| Crystal | Space group | Functional | Remark | Heat of formation [eV per atom] | expt. |
|---|---|---|---|---|---|
| LaSb2FeO6 | R3 | PBE | doubtful: it includes the strain energy of another functional's geometry | -1.65 | - |
| PbBi4Te7 | P-3m1 | rev-vdW-DF2 | - | -0.26 | formation enthalpy -253 kJ/mol (298 K) |
| Ba2CuSe3 | P-6 | PBE+D3 | doubtful: it includes the strain energy of another functional's geometry | -0.99 | - |
| bixbyite-type aluminum(III) oxide | - | SevenNet-l3i5 (machine-learned potential) | - | -2.99 | Al2O3 (phase not stated): formation enthalpy -1676 kJ/mol (298.15 K) |
| CoPd2Si6 | Immm | PBEsol | - | -0.39 | - |
| AlSnTe2 | P4/mmm | LAK | - | 0.00 | - |
| PbAl2TiO6 | P-3m1 | SevenNet-l3i5 (machine-learned potential) | - | -2.36 | - |
| LaYTe3 | P3m1 | SCAN | doubtful: it includes the strain energy of another functional's geometry | -1.52 | - |
| YAlO3 | R-3c | AM05 | doubtful: it includes the strain energy of another functional's geometry | -3.35 | YAlO3 (perovskite, Pnma): formation enthalpy -1813.4 kJ/mol (298 K) |
| RuIr | Cmmm | LAK | doubtful: it includes the strain energy of another functional's geometry | 0.32 | - |
| MgZnSnSe4 | C2/m | LDA | doubtful: it includes the strain energy of another functional's geometry | -0.52 | - |
| MnRhB2P2 | Pm | PBEsol | - | -0.17 | - |
| EuFe4Ge2 | P4_2/mnm | PBE+U | - | -0.13 | - |
| Mn2V2GeSi | P4mm | PBEsol | not the ground state | -0.27 | - |
| Pb3SiGe4 | P3m1 | PBEsol | doubtful: it includes the strain energy of another functional's geometry | 0.24 | - |
| LiZrS2 | R3m | LDA | - | -1.85 | - |
| rocksalt lutetium monosulfide | Fm-3m | PET-OMAD-S (machine-learned potential) | - | -1.79 | formation enthalpy -416.6 kJ/mol (powder, 298 K, Knudsen effusion mass spectrometry with Gibbs-Duhem integration) |
| Co2Ni3Si10 | I4/mmm | PBE | doubtful: it includes the strain energy of another functional's geometry | -0.42 | - |
| CdGa4As4S | R3m | PBEsol | - | -0.37 | - |
| Al2GeSiO7 | Cm | PBE | - | -2.50 | - |
| GaSbSe2Te | R3m | SevenNet-0+D3(BJ) (machine-learned potential) | - | -0.31 | - |
| SrSm2MnO5 | P4/mbm | PBE+U | - | -3.14 | - |
| TaWO4 | Cmmm | LDA | doubtful: it includes the strain energy of another functional's geometry | -2.58 | - |
| BaMn2As2O10 | Fddd | PBE+U | - | -1.92 | - |